Calculated properties

## ordered In0.5Al1.5BP3 (#8)
PBE results
mean electron mass: 0.35 m_e

## ordered In0.5Al0.5N (#8), (010) slab, 8.3 Å thick film
HSE06@PBE results
computed band gap: 2.12 eV
measured: In0.5Al0.5N (alloy, wurtzite, P63mc): optical gap = 2.56 eV (film, sputtered on sapphire, degenerate n-type 10^20-10^21 cm-3, Burstein-Moss shifted)

## ordered AlAs0.375P0.125Sb0.5 (#160)
HSE03 results
remark: doubtful: it includes the strain energy of another functional's geometry
energy of mixing from Al2AsSb and Al2PSb in the R3m structure: 1.065 meV/atom

## AlN (aluminum nitride), (0001)-oriented film, thickness ~15 Å, In replacing the outermost Al atoms
LDA results
electron affinity: 2.58 eV

## Hf2Zr3AlN6 (hafnium zirconium aluminum nitride) (#5)
PBEsol results
volume: 11.2 Å³/atom

## Na3Cl2Br (#187), (11-20) slab, 8.0 Å thick film
HSE06 results
electron affinity: 2.06 eV

## VNbO4 (vanadium niobium oxide) (#44), (100) slab, 7.9 Å thick film
r²SCAN results
electron affinity: 4.22 eV

## alpha-cristobalite SiO2 (P43212), (001) surface, 8.8 Å film
PBEsol results
electron affinity: 4.41 eV
measured: SiO2 (amorphous): electron affinity = 0.9 eV (300 K, approximate)

## In2PAs (I-42d), (110) surface, 6.3 Å film
PBEsol results
surface energy: 0.66 J/m2

## ordered Al0.5In0.25Ga0.25Te0.25Se0.75 (#8)
PBE+D3(BJ) results
density: 4.619 g/cm³
mean distance to the nearest neighbour: 2.497 Å
lattice constant a: 16.64 Å
lattice constant b: 3.889 Å
lattice constant c: 6.748 Å
β of the conventional cell: 96.69 °

## YLuNb2O8 (P1)
PBE results
density: 6.650 g/cm³
mean distance to the nearest neighbour: 2.018 Å
lattice constant a: 5.195 Å
lattice constant b: 5.207 Å
lattice constant c: 5.395 Å
mean distance from Y to its 7 nearest neighbours: 2.302 Å

## W2MoS6 (tungsten molybdenum sulfide), isolated sheet
PBE results
ionization energy: 5.65 eV

## SnS (tin sulfide) (#62)
SCAN results
remark: doubtful: it relaxed to a cell whose proportions differ from the given one's by over 8%
volume: 25.1 Å³/atom
measured: volume = 24.19 Å³/atom (diffraction)

## Bi2MnSe2Te2 (#166), isolated sheet, thickness of 2 layers
HSE06 results
net moment: 0.71 μB/atom

## CsCl-type RhMg (#221)
rVV10 results
remark: doubtful
density of states within about 0.2 eV of the Fermi level: 0.618 states/eV per atom

## ordered Hg0.25Mg0.125Zn0.625S0.5Te0.5 (#1)
HSEsol results
computed band gap: 0.72 eV

## ordered InSe0.75S0.25, isolated sheet
LAK results
remark: doubtful
ionization energy: 6.32 eV

## CoNi (R-3m), (11-20) surface, 3.7 Å film
LDA results
remark: doubtful: it includes the strain energy of another functional's geometry
surface energy: 3.32 J/m2

## Bi3SbSeTe5 (Cm), (010) surface, 8.6 Å film
LDA results
surface energy: 0.50 J/m2

## AuCuSn2 (P312), (11-20) surface, 11.0 Å film
r2SCAN+D3(BJ)-ATM+SOC results
remark: doubtful: it includes the strain energy of another functional's geometry
surface energy: 0.90 J/m2

## rock salt BaO, (001) slab, 8.4 Å thick film
r2SCAN+D3(BJ) results
ionization energy: 3.19 eV
measured: BaO (Fm-3m): ionisation energy = 5 eV (photoemission threshold)

## stannite SnHgCu2Se4, Mn atom occupying a Cu lattice site (MnCu), Mn doping level: 25%
r²SCAN results
lattice constant a: 5.931 Å
lattice constant c: 11.67 Å
mean distance from the doped site to its 4 nearest neighbours: 2.535 Å
change in volume per atom: 3.925 %

## Co2HfSi2 (cobalt hafnium silicide) (#139), As atom occupying a Si lattice site (AsSi), 1 out of 10
rSCAN results
remark: doubtful: it includes the strain energy of another functional's geometry
substitution energy: 0.66 eV

## CoAg (P-6m2), (11-20) surface, 6.8 Å film
LDA results
work function: 4.63 eV